Simulation summary

The (11-20) facet of Cd2AsBr (space group No. 156) (film thickness 4.5 Å) was studied in DFT (PBEsol), where its ionization energy equals 5.50 eV.
Within LAK, the (001) facet of tetragonal gamma-lithium aluminium oxide (film thickness 6.3 Å) is found to have an ionization energy of 6.72 eV.
Experimentally, GaTe (C2/m) has an ionisation energy of 4.95 eV. Within PBE+D3(BJ), a sheet of hexagonal gallium monotelluride (space group No. 194) (1L) is found to have an ionization energy of 5.34 eV.
Within DFT (PBE), the (11-20) facet of ScTlS2 (space group No. 194) (film thickness 3.8 Å) is found to have an ionization energy of 5.80 eV.
Within DFT (PBEsol), the (110) facet of chalcopyrite silver gallium disulfide (space group No. 122) (film thickness 12.0 Å) is found to have an ionization energy of 5.98 eV.
The (11-20) surface of K4ZnP2 (space group R-3m) (11.3 Å film) was studied in LAK, where its ionization energy equals 2.82 eV.
The (010) facet of GeSnO4 (space group No. 65) (film thickness 13.1 Å) was studied in HSE06@PBE, where its ionization energy equals 8.79 eV.
Within DFT-LDA, a sheet of SnGeS2Se2 (space group No. 6) (3 layers thick) (remark: doubtful) is found to have an ionization energy of 5.79 eV.
The (010) facet of Sc2TiSiO7 (space group No. 8) (film thickness 13.2 Å) was studied in RPBE, where its ionization energy equals 5.97 eV.
A (001) film of TeO2 (tellurium(IV) oxide) (around 9 angstroms thick, outermost tellurium swapped out for selenium) was studied in PW91, where its ionization energy equals 6.17 eV.
Within SCAN, the (100) facet of GaAlAs2 (space group No. 31) (film thickness 6.0 Å) is found to have an ionization energy of 5.44 eV.
Within HSE06@PBE, a sheet of LiOH (space group P4/nmm) (4 layers) is found to have an ionization energy of 6.34 eV.
The (11-20) facet of SnSi2Ge3 (space group No. 156) (hydrogen-terminated film, 4.0 Å thick) was studied in r2SCAN meta-GGA, where its ionization energy equals 5.12 eV.
Within DFT (PBEsol), the (10-11) facet of GaAlO3 (space group No. 148) (film thickness 16.1 Å) is found to have an ionization energy of 7.07 eV.
Within HSEsol, the (11-20) surface of wurtzite InN (space group P63mc) (5.4 Å film) is found to have an ionization energy of 5.95 eV.
The (100) facet of In2AlAs3 (space group No. 119) (film thickness 10.5 Å) was studied in DFT (PBEsol), where its ionization energy equals 4.97 eV.
The (010) surface of cotunnite-type CaH2 (space group Pnma) (5.3 Å film) was studied in DFT (PBE), where its ionization energy equals 4.35 eV.
Measurements on the (10-10) surface of ZnO (P63mc) find an ionisation energy of 7.82 eV ((10-10) face). Within HSE06@PBE, the (10-10) facet of B4 zinc monoxide (film thickness 11.4 Å) is found to have an ionization energy of 7.36 eV.
In experiments on TiO2 (P42/mnm), the ionisation energy is 7.36 eV (single crystal, (001) face, photoelectron spectroscopy). Within DFT (PBE), the (100) surface of rutile TiO2 (space group P42/mnm) (11.6 Å film) is found to have an ionization energy of 7.61 eV.
Within DFT (PBE), a sheet of Sr2PbSn3O6 (remark: doubtful) is found to have an ionization energy of 2.02 eV.
The (11-20) facet of Mg2AsI (space group No. 156) (film thickness 6.2 Å) was studied in DFT-LDA, where its ionization energy equals 5.06 eV.
Measurements on GeS (orthorhombic (GeS-type, Pnma)) find an ionisation energy of 5.7 eV (photoemission). Within optB86b-vdW, a sheet of orthorhombic GeS (space group Pnma) (1 layer) is found to have an ionization energy of 5.15 eV.
Within DFT (PBEsol), the (0001) surface of alpha-quartz GeO2 (space group P3221) (7.6 Å film) is found to have an ionization energy of 8.24 eV.
The (101) facet of defect stannite zinc indium selenide (film thickness 10.5 Å) was studied in PBE+D3(BJ), where its ionization energy equals 5.74 eV.
Within PBE+D3(BJ), the (010) facet of orthorhombic magnesium silicon nitride (film thickness 9.7 Å) is found to have an ionization energy of 5.62 eV.
The (11-20) facet of GaAl2N3 (space group No. 164) (film thickness 8.7 Å) was studied in r2SCAN+rVV10, where its ionization energy equals 4.88 eV.
In the lab, the (110) surface of InP (F-43m) shows an ionisation energy of 5.85 eV ((110) face, photoemission). The (110) surface of zinc-blende InP (space group F-43m) (10.5 Å film) was studied in HSE06@PBE, where its ionization energy equals 5.58 eV.
Within DFT (PBE), the (11-20) facet of CdGePAs (space group No. 160) (film thickness 8.1 Å) is found to have an ionization energy of 4.80 eV.
The (100) facet of matlockite-type SrFBr (space group No. 129) (film thickness 10.5 Å) was studied in DFT (PBE), where its ionization energy equals 5.91 eV.
A (11-20) film of CaPbTe2 (t_film ≈ 9 Å, surface ∥ parent {110}_cubic) was studied in DFT (PBE), where its ionization energy equals 4.68 eV.
Within HSE06 hybrid DFT, the (010) facet of CdZnO2 (space group No. 8) (film thickness 8.5 Å) is found to have an ionization energy of 6.73 eV.
Within DFT (PBEsol), the (110) surface of SnGe (space group F-43m) (6.6 Å film, hydrogen-capped) is found to have an ionization energy of 4.64 eV.